{"compound": "In3GaP4", "space_group": "P-43m", "method": "DFT-PBE", "volume [Å³/atom]": 25.0}
{"compound": "NbV₂N₃", "space_group": "P-62m", "method": "TPSS", "volume [Å³/atom]": 10.3}
{"compound": "In2Ga2PAs3", "space_group": "Pmm2", "method": "PET-OMat-S (machine-learned potential)", "volume [Å³/atom]": 25.9}
{"compound": "RhB", "space_group": "P63/mmc", "method": "DFT-PBEsol", "volume [Å³/atom]": 10.0}
{"compound": "Cd3Hg3S3TeSe2", "space_group": "P31m", "method": "PET-MAD-S 1.6 (machine-learned potential)", "volume [Å³/atom]": 28.5}
{"compound": "SnGe₂SiO₈", "space_group": "Imm2", "method": "DFT-PBEsol", "volume [Å³/atom]": 9.7}
{"compound": "1T-hafnium disulfide", "space_group": "P-3m1", "method": "PBE+D3(BJ)", "volume [Å³/atom]": 21.5}
{"compound": "CrNdSrO₄", "space_group": "I4mm", "method": "DFT-PBEsol", "volume [Å³/atom]": 12.6}
{"compound": "AlCuAg", "space_group": "R3m", "method": "EAM (force field)", "volume [Å³/atom]": 15.3}
{"compound": "wurtzite cadmium telluride", "space_group": "P6₃mc", "method": "DFT-r2SCAN", "volume [Å³/atom]": 35.3, "experimental value": "CdTe (F-43m): volume 34.01 Å³/atom (diffraction)"}
{"compound": "Bi₂VMn", "space_group": "P-3m1", "method": "DFT-PBE", "volume [Å³/atom]": 23.0}
{"compound": "Sn₃Si₅GeC₉", "space_group": "P31m", "method": "DFT (LDA)", "volume [Å³/atom]": 11.9}
{"compound": "Ti₂PbBaO₆", "space_group": "I4mm", "method": "SevenNet-0+D3(BJ) (machine-learned potential)", "volume [Å³/atom]": 13.0}
{"compound": "TaNbP2", "space_group": "Imm2", "method": "PET-MAD-S 1.6 (machine-learned potential)", "volume [Å³/atom]": 15.8}
{"compound": "NiCo₃GeSi₃", "space_group": "Pm", "method": "PET-OMat-S (machine-learned potential)", "volume [Å³/atom]": 12.2}
{"compound": "TaVCaSrO₆", "space_group": "Pmmm", "method": "PET-OMat-S (machine-learned potential)", "volume [Å³/atom]": 12.8}
{"compound": "Co₃Fe₂Al", "space_group": "P-3m1", "method": "DFT-PBEsol", "volume [Å³/atom]": 11.1}
{"compound": "GeSi₂N₄", "space_group": "P2₁/m", "method": "DFT-PBE", "volume [Å³/atom]": 11.3}
{"compound": "magnesium hafnate", "space_group": "R-3", "method": "DFT-PBE", "volume [Å³/atom]": 11.7}
{"compound": "zinc-blende GaSb", "space_group": "F-43m", "method": "DFT-PBE", "volume [Å³/atom]": 29.9}
{"compound": "B₈As₄Bi₃Sb", "space_group": "I-4m2", "method": "PET-OMat-S (machine-learned potential)", "volume [Å³/atom]": 17.0}
{"compound": "GaAlPAs", "space_group": "Cm", "method": "GFN1-xTB (tight binding)", "volume [Å³/atom]": 22.2}
{"compound": "RhCo3", "space_group": "P-6m2", "method": "SevenNet-0 (machine-learned potential)", "volume [Å³/atom]": 11.7}
{"compound": "GaBiO₃", "space_group": "R3c", "method": "DFT-PBEsol", "volume [Å³/atom]": 12.0}